Calculated properties

formula, space group, system, method, remark, result, experiment
Ta2VFe3, #166, -, PBEsol+DMFT, -, largest persistent d-electron local moment in the paramagnet 0.656 μ_B; instantaneous d-shell moment (maximum over sites) 1.911 μ_B; quasiparticle mass enhancement 1.546, -
Sr2InTaO6, #12, -, PBEsol, -, formation energy -2.8 eV per atom, -
FeRh3Ga2, #123, -, HSE06, -, average DOS within approximately ±0.4 eV of the Fermi level 0.277 states/eV per atom; spin polarisation in the vicinity of the Fermi level -28.48 %; highest spin magnetic moment among all atomic sites 3.719 μ_B, -
LuNi2Si2, I4/mmm, "+2% uniaxial strain along [100], other dimensions held", PET-OMat-S (machine-learned potential), -, total energy per atom referenced to zero strain 4.111 meV/atom; uniaxial tensile stress (negative in compression) 4.522 GPa, -
Pb3CdSnS5, #160, -, PBEsol, -, atomic volume 24 Å³ per atom, -
CsMgI3, P63/mmc, -, HSE06, -, atomic volume 43 Å³ per atom, -
Fe3Ir, #223, -, SevenNet-0 (machine-learned potential), -, atomic volume 13 Å³ per atom, -
magnesium germanium arsenide, #122, -, r2SCAN+D3(BJ)-ATM, -, computed min. direct gap 1.291 eV, -
Cu2Al2SeS3, #5, -, optB88-vdW, -, formation energy -0.9 eV per atom, -
PbZnO2, #62, under an applied pressure of 8 GPa, PET-OMat-S (machine-learned potential), without LO-TO splitting, maximum zone-center phonon frequency (no LO-TO splitting) 519 1/cm, -
AlScZr2, P4mm, -, LDA, -, average DOS within approximately ±0.2 eV of the Fermi level 0.940 states/eV per atom; Fermi-surface average of vF 2.974 10⁵ m/s, -
CaAg5Mg, #119, -, HSE12s, -, atomic volume 21 Å³ per atom, -
ordered NbAs0.5P0.5, #44, -, PBEsol, -, average DOS within approximately ±0.2 eV of the Fermi level 0.175 states/eV per atom; Fermi-surface average of vF 3.312 10⁵ m/s; Hill-averaged shear modulus GH 107.5 GPa; Hill Young's modulus EH 271.3 GPa; isotropically averaged Drude plasma energy 1.744 eV; direction-averaged ρλ 76.56 10⁻¹⁶ Ω m², -
Mg2Hg4Se5S, Cm, +1.5% biaxial strain in the (100) plane, BEEF-vdW, -, total energy per atom referenced to zero strain 2.392 meV/atom; mean biaxial stress (tension positive) 0.873 GPa, -
LaAu2Ga2, #139, -, HSE06, without LO-TO splitting, maximum zone-center phonon frequency (no LO-TO splitting) 218 1/cm, -
GeBiTe3, #148, -, r2SCAN+D3(BJ)-ATM, -, formation energy -0.2 eV per atom, -
LaRhCo2, #166, -, r²SCAN, -, atomic volume 19 Å³ per atom, -
HfZrTiMnAl3, P3m1, -, SevenNet-l3i5 (machine-learned potential), "doubtful: the cells may differ in a second way, such as a distortion that only some of them made, so their differences needn't come from the stated change", "E_mix (ref. Hf2TiMnAl3 and Zr2TiMnAl3, both P6mm) 10.52 meV/atom", -
TaAg, #12, -, PET-OMat-S (machine-learned potential), -, highest zone-center phonon frequency of the computed cell 173.3 1/cm, -
Ba2AgCuBi2, #187, -, PBEsol, -, elastic stiffness c33 49.87 GPa; elastic stiffness c44 24.97 GPa; Poisson's ratio νH in the Hill approximation 0.243; isotropic aggregate VP 3.134 km s⁻¹; polycrystalline shear wave velocity 1.826 km s⁻¹; elastic-constant Debye temperature TD 192.1 K, -
In3NAs2, #156, -1% isotropic strain within the (10-10) plane, PET-MAD-S 1.6 (machine-learned potential), without LO-TO splitting, maximum zone-center phonon frequency (no LO-TO splitting) 517 1/cm, -
potassium hydrosulfide, #87, -, r²SCAN, -, atomic volume 20 Å³ per atom, -
MoRh, #123, -, PBEsol, -, formation energy -0.2 eV per atom, -
Li2CdSnBr6, #146, -, PET-MAD-S 1.6 (machine-learned potential), -, Hill-averaged shear modulus GH 9.98 GPa; Hill Young's modulus EH 26.31 GPa; elastic stiffness c11 38.04 GPa; elastic stiffness c12 18.20 GPa; elastic stiffness c13 16.80 GPa; elastic stiffness c33 37.50 GPa, -
Be2Zn3Se4Te, #160, -3% isotropic strain within the (11-20) plane, r²SCAN, -, total energy per atom referenced to zero strain 16.93 meV/atom; mean biaxial stress (tension positive) -4.263 GPa, -
GaAl3N4, P-43m, -, LDA, -, computed min. direct gap 3.394 eV, "Al0.75Ga0.25N (alloy, wurtzite, P63mc): band gap 5.25 eV (film, 300 K, deep-UV photoluminescence)"
ringwoodite (magnesium orthosilicate), -, -, LDA, doubtful: it includes the strain energy of another functional's geometry, formation energy -3.2 eV per atom, "formation enthalpy -2133 kJ/mol (γ, 298 K)"
Sn3S2Te4, P3m1, on the lattice of Zr3S2Te4, r2SCAN+rVV10, -, average DOS within approximately ±0.2 eV of the Fermi level 0.289 states/eV per atom, -
BaCaBiAsO6, #146, -, SOGGA11, doubtful: it includes the strain energy of another functional's geometry, formation energy -1.5 eV per atom, -
MgAl2GeN4, #121, +3% isotropic strain within the (100) plane, r²SCAN, -, atomic volume 11 Å³ per atom, -
Nd2W2O9, #2, -, r2SCANh, -, magnetic moment 0.5 μB per atom, -
ordered Ba0.25Ca0.75Ge2, #155, -, HISS, -, atomic volume 25 Å³ per atom, -